First-principles data

According to vdW-DF-C09, Cr₄Cu₂CN (space group #25) (+1.5% uniaxial strain along [001]) has a net spin moment of 0.00 μB per atom.

According to DFT (PBEsol), AgZn5 (space group Cmmm) (-0.75% uniaxial strain along [010]) has a DOS near EF (about ±0.2 eV) of 0.293 states/eV per atom, a strain energy of 0.280 meV atom⁻¹ and a σ_uniaxial (tensile > 0) of -0.706 GPa.

At the PET-OMat-S (machine-learned potential) level, Ni₂Co₂PtAl₅ (space group #12) shows a bulk modulus B0 of 163 GPa.

At the DFT (r2SCAN) level, Li₈Zn (space group #139) (remark: doubtful: the k-mesh, or the interpolation on it, may be too coarse) shows a DOS near EF (about ±0.2 eV) of 0.380 states/eV per atom.

At the DFT (PBEsol) level, chalcopyrite silver gallium selenide (+1.12% shear strain between [001] and [110]) shows a median ħω of optical transitions of 3.760 eV, a strain energy of 0.222 meV atom⁻¹ and a tangential stress of 0.261 GPa.

At the AK13 level, BeMg2SeTe2 (space group Imm2) (+1.2% biaxial strain in the (010) plane) shows a computed Eg^dir of 3.258 eV.

At the DFT (PBEsol) level, AgBC4PN3 (space group R3m) (+2.4% uniaxial strain along [11-20]) (remark: doubtful) shows a hole conductivity effective mass (directional harmonic mean) of 2.157 m_0.

According to DFT (PBEsol), CaNi₂Al (space group #123) has a single-crystal elastic constant C33 of 147.1 GPa, a single-crystal elastic constant C44 of 45.24 GPa and a VRH Poisson's ratio of 0.325.

According to DFT (PBEsol), potassium manganese chloride (KMnCl₃) (space group #221) (-1% biaxial strain in the (111) plane) has a net spin moment of 0.00 μB per atom.

According to r²SCAN+D3(BJ), C₁₈H₁₂N₂S₂ (space group #2) (at 4 GPa) (remark: doubtful: the cell's symmetry or starting geometry may have kept it from a lower structure) has an a-axis length of 3.335 Å, a unit-cell parameter b of 7.337 Å, a lattice constant c of 12.37 Å, a ρ of 1.792 g/cm3, a smallest first-neighbour distance of sulfur of 1.663 Å and a longest center-to-vertex distance in the S coordination polyhedron of 1.663 Å.

At the DFT-LDA level, nickel ditelluride (NiTe₂) (space group #63) shows an atomic volume of 22.3 Å3/atom. Experiment gives NiTe2 (P-3m1) a volume of 22.94 Å³/atom (diffraction).

According to DFT (r2SCAN), CoIn₃ (space group #136) (+0.8% biaxial strain in the (100) plane) has an atomic volume of 20.7 Å3/atom. As measured, unstrained CoIn3 (P42/mnm) has a volume of 20.70 Å³/atom (diffraction).